orthorhombic hafnium vanadium nitride (HfV3N4) [Cmmm, orthorhombic], keeping the HfTi3N4 lattice by r2SCAN → net magnetic moment 0.7 μB/atom
WMo2 [Fmmm] by PBEsol → density of states within about 0.2 eV of the Fermi level 0.540 states/eV per atom, mean Fermi velocity 7.777 10⁵ m/s
MoSSe [P-6m2] by PBEsol → theoretical band gap 0.7 eV; vs experimental value: MoSSe (P3m1): optical gap = 1.68 eV (film, 1 layer, photoluminescence)
hexagonal tantalum carbide (TaC2) [P6/mmm, hexagonal] by PBE → density 12.29 g/cm³, mean distance to the nearest neighbour 2.052 Å, lattice constant a 3.242 Å, lattice constant c 3.042 Å, mean distance from the C site to its 3 nearest neighbours 1.872 Å
monoclinic W2GeSi3 [C2/m, monoclinic], uniaxial strain ∥ [100]: +0.5% by SevenNet-0 (machine-learned potential) → volume 14 Å³/atom
tetragonal Cu-In-Sn compound Cu6InSn [P4/mmm, tetragonal], +1% biaxial strain parallel to (001) by PET-OMAD-S (machine-learned potential) → energy relative to the unstrained cell 0.817 meV/atom, mean in-plane stress, positive in tension 0.910 GPa
orthorhombic AsCl3 [P212121, orthorhombic], uniaxial strain ∥ [001]: -1% by HSE06@PBE → theoretical smallest direct gap 5.283 eV
hexagonal Fe2SSe [P-6m2, hexagonal] by PBE → formation energy -0.1 eV/atom
orthorhombic Ta2NbPS10 [Pmm2, orthorhombic], at 1.5 GPa by PBEsol (remark: doubtful: the cells may differ in a second way, such as a distortion that only some of them made, so their differences needn't come from the stated change) → lattice constant a 4.612 Å, lattice constant b 8.051 Å, lattice constant c 7.862 Å, density 4.587 g/cm³, mean distance to the nearest neighbour 2.255 Å, shortest distance from Ta to its first shell of neighbours 2.315 Å
orthorhombic cesium manganese selenide (Cs2MnSe2) [Ibam, orthorhombic] by r2SCAN → largest spin moment on one atom 4.383 μB
monoclinic calcium magnesium chloride (CaMgCl4) [C2/m, monoclinic], uniaxial strain ∥ [010]: -1% by PBE+D3(BJ) → lowest optical phonon at the zone centre (negative if imaginary) 81.03 cm⁻¹
ilmenite-type ZnTiO3 [R-3, rhombohedral] by r2SCAN → theoretical smallest direct gap 3.673 eV; vs experimental value: band gap = 3.1 eV
PdFe [R-3m] by SevenNet-l3i5 (machine-learned potential) (remark: not the ground state) → volume 14 Å³/atom
monoclinic SnSiO4 [C2, monoclinic] by PBE → formation energy -1.9 eV/atom
YAlS3 [P63/mmc], at 2.5 GPa by r2SCAN → density 3.302 g/cm³, mean distance to the nearest neighbour 2.429 Å, shortest distance from Al to another atom 2.332 Å
monoclinic GeSi5N8 [Pm, monoclinic] by PET-OMAD-S+D3(BJ) (machine-learned potential) → formation energy -1.1 eV/atom